Eu2VO4 (I4/mmm): calculated and measured properties

Volume. Calculations give 12.71 Å³/atom with r2SCAN+rVV10, 12.96 Å³/atom with PBE and 12.83 Å³/atom with r²SCAN. Measurements give 13.06 Å³/atom (diffraction) and 13.22 Å³/atom (diffraction).